Calculated properties

NiMnTiO₄ [Imma] / PBEsol / volume: 10 Å³/atom
CrSnS₂Cl [Pnma] / PBE / volume: 22 Å³/atom
WCrPt2 [Pmm2] / r2SCAN / volume: 15 Å³/atom
LuY2O3Cl3 [Pmmn] / HSE06 / calculated least direct gap: 6.05 eV
ThPt₃ [Pm3̄m] / PBE / formation energy: -1.1 eV/atom
V₂ReO₆Cl₂ [P3̄m1] / r2SCAN+rVV10 / largest atomic moment: 0.56 μB / magnetisation: 0.00 T / size of the spin polarisation at Fermi level: 0.0 % / lead of parallel spins over the best other order: -63 meV per magnetic atom
WRe₂B₆ [Cmcm] / r2SCAN / calculated band gap: 0.0 eV
calcite-type NiCO₃ / r2SCAN+U / bulk modulus: 145 GPa; vs lab value: bulk modulus 131 GPa (calcite structure, powder, 300 K, high-pressure energy-dispersive XRD)
Tl3VSe4 [I-43m] / r2SCAN+rVV10 / volume: 29 Å³/atom
ordered Na₀.₅Li₀.₅AgI₂ [P2/m] / r2SCAN / density: 5.31 g/cm³ / energy above competing phases: 34 meV/atom / cohesive energy: 2.52 eV/atom
Sr₂CrVO₆ [Fm3̄m] / r2SCAN+U / lead of parallel spins over the best other order: -56.1 meV per magnetic atom
PuAsS [P4/nmm] / r2SCAN / net magnetic moment: 0.0 μB/atom
TiRuO₄ [P2₁/c] / r2SCAN+U / formation energy: -2.3 eV/atom
GdPtGe2 [Immm] / r2SCAN / formation energy: -0.9 eV/atom
VTcI6 [P31m] / r2SCAN+rVV10 / largest atomic moment: 2.24 μB / magnetisation: 0.00 T / lead of parallel spins over the best other order: -97 meV per magnetic atom
ReBe₂₂ [Fd3̄m] / r2SCAN / bulk modulus: 140 GPa; vs lab value: bulk modulus 155 GPa (cubic ZrZn22 type, powder, 300 K, high-pressure synchrotron x-ray diffraction)